DFT results

[DFT (LDA)] BAlN2 [R3m]: volume = 7.9 Å^3/atom
[PET-OMAD-S (machine-learned potential)] InGa2Al3P6 [P-4m2]: isotropic shear modulus μ (Hill approximation) = 39.91 GPa, Hill Young's modulus EH = 102.3 GPa, c11 = 140.9 GPa, c12 = 33.16 GPa, c13 = 59.90 GPa, c33 = 113.9 GPa
[HISS] In3Ga2Al2As7 [I-4m2]: c13 = 53.64 GPa, c33 = 112.0 GPa, c44 = 53.06 GPa, ν (Hill average) = 0.260, empirically predicted hardness HV = 6.304 GPa, polycrystalline P-wave velocity = 5.022 km/s
[DFT-PBEsol] NbSn2 [I4/mcm]: N(E) within ~0.2 eV of EF = 0.624 states/eV per atom, direction-averaged Drude plasma frequency = 4.829 eV, basal-plane Drude plasma energy ħω_p = 4.579 eV, Drude plasma energy ħω_p along the c axis = 5.295 eV, ρ × λ (directional average) = 11.99 10⁻¹⁶ Ω m², bulk resistivity × MFP, basal plane = 13.37 10⁻¹⁶ Ω m²
[PET-OMAD-S (machine-learned potential)] HfZr2ScGa4Sb4 [Imm2]: isotropic shear modulus μ (Hill approximation) = 29.99 GPa, Hill Young's modulus EH = 80.39 GPa, frequency of the highest optical mode at Γ in the computed cell = 244.2 cm^-1, mixing enthalpy with respect to I4mm HfSc3Ga4Sb4 and I4mm HfZr3Ga4Sb4 = 20.59 meV per atom, ν (Hill average) = 0.340, polycrystalline P-wave velocity = 4.008 km/s
[DFT-PBEsol] Cu3Au-type HfPt3: softest optical mode frequency at q = 0 (negative if unstable) = 117.8 cm^-1
[hybrid DFT (HSE06)] rock-salt InSe [Fm-3m], +3% uniaxial strain along [001]: volume = 25.3 Å^3/atom
[HISS] Ge2Sc [Fmmm]: N(E) within ~0.4 eV of EF = 0.382 states/eV per atom
[hybrid DFT (HSE06)] BaTiO3 [R-3]: computed smallest direct gap = 5.292 eV; vs experimental value: BaTiO3 (P4mm): smallest direct gap 3.05 eV (298 K, optical absorption)
[DFT-PBEsol] HfSn3S7Se [R3m]: electron band mass = 0.42 m_e
[r2SCAN+rVV10] HgGeTe [P3m1]: volume = 27.4 Å^3/atom
[RPA@r2SCAN] YPtP [P-6m2]: ΔEf = -1.44 eV per atom
[DFT (r2SCAN)] Mo2IrRh [P4/mmm], +2.4% biaxial strain in the (001) plane: N(E) within ~0.2 eV of EF = 0.492 states/eV per atom, mean Fermi speed = 7.099 10⁵ m/s, ΔE vs. the undeformed cell = 27.20 meV per atom, average in-plane stress (σxx + σyy)/2 (tensile > 0) = 12.33 GPa
[DFT-PBEsol] Y2ZnAl [Amm2]: N(E) within ~0.2 eV of EF = 1.064 states/eV per atom, mean Fermi speed = 2.387 10⁵ m/s, isotropic shear modulus μ (Hill approximation) = 36.41 GPa, Hill Young's modulus EH = 91.50 GPa, direction-averaged Drude plasma frequency = 2.962 eV, ρ × λ (directional average) = 18.09 10⁻¹⁶ Ω m²
[MACE-MPA-0 (machine-learned potential)] In2Al3P4Sb [Cm]: ΔEf = -0.38 eV per atom
[MS-B86bl] Ir2ZnAl [I4/mmm]: N(E) within ~0.4 eV of EF = 0.333 states/eV per atom
[r2SCAN+rVV10] In3AlN4 [P-43m], -1% biaxial strain in the (001) plane: volume = 14.0 Å^3/atom
[DFT-PBEsol] Ta7Pt [I4/mmm]: softest optical mode frequency at q = 0 (negative if unstable) = 104.9 cm^-1
[DFT-PBEsol] MgCeSn [I4/mmm]: softest optical mode frequency at q = 0 (negative if unstable) = 61.45 cm^-1
[DFT (r2SCAN)] MgZnO2 [P4/mmm], +1% uniaxial strain along [110]: ΔE vs. the undeformed cell = 0.555 meV per atom, σ (uniaxial, tension positive) = 1.908 GPa
[PBEsol+SOC] WIr2Cu [I4/mmm]: N(E) within ~0.2 eV of EF = 0.456 states/eV per atom
[DFT-PBEsol] ZnSe, +3% uniaxial strain along [001], other dimensions held (remark: without LO-TO splitting): highest Γ-point phonon frequency = 199 cm^-1; vs experimental value: unstrained ZnSe (zinc blende, F-43m): highest zone-centre phonon 205 cm⁻¹ (powder, 300 K, Raman scattering)
[DFT (r2SCAN)] SiSn [P63mc] (remark: without LO-TO splitting): highest Γ-point phonon frequency = 353 cm^-1
[DFT-PBEsol] NaBe4Sb3 [R-3m]: ΔEf = 0.14 eV per atom